DFT results

| formula | space group | case | theory | theoretical electronic band gap [eV] | lab value |
|---|---|---|---|---|---|
| ordered AlP0.5As0.5 | P-4m2 | - | HSE06 hybrid DFT | 2.14 | - |
| SiGe3 | P-6m2 | +2% uniaxial strain along [1-100] | AM05 | 0.00 | - |
| S3 Se1 Sn1 Zr1 | P3m1 | -0.75% [1-100] uniaxial strain | HSE06@PBE | 1.11 | - |
| Mg3ZnSi4N8 | P1 | - | GLLB-SC | 5.95 | - |
| As1 Ca2 Cl1 | P3m1 | +1.5% isotropic strain within the (0001) plane | PBE+D3 | 2.04 | - |
| S3 Se1 Sn1 Ta1 | - | two-dimensional crystal, biaxially strained in plane by +1% | rSCAN | 0.00 | - |
| β-Ga2O3 | C2/m | +3% biaxial strain in the (001) plane | PBE0@PBE | 4.23 | unstrained Ga2O3 (β, C2/m): band gap 4.8 eV (298 K) |
| Mo1 S4 Zr1 | P-6m2 | +1.6% axial strain along [0001] at fixed cross-section | PBE+D3(BJ) | 0.00 | - |
| C1 Ge1 Si1 Sn1 | Pmm2 | under 12 GPa pressure | r2SCAN meta-GGA | 0.00 | - |
| Ga3PAs2 | P3m1 | at 4 GPa | DFT-LDA | 0.61 | - |
| Ge1 Ni1 Ti1 | P4/nmm | - | DFT (PBE) | 0.00 | - |
| Li5Cl4Br | I4/mmm | at 4 GPa | r2SCAN+rVV10 | 6.94 | - |
| 4H-SnS2 | P6_3mc | - | GW (G₀W₀@PBE) | 1.95 | band gap 2.22 eV (4-layer polytype, optical absorption) |
| Bi2O2S | I4/mmm | - | DFT (PBEsol) | 0.76 | - |
| ordered In0.4Ga0.6Sb | R3m | - | AM05 | 0.00 | In0.4Ga0.6Sb (alloy, F-43m): band gap 0.4 eV (polycrystal, 300 K, electrical and optical) |
| PbSnCSe | R3m | at 2 GPa | DFT (PBEsol) | 0.18 | - |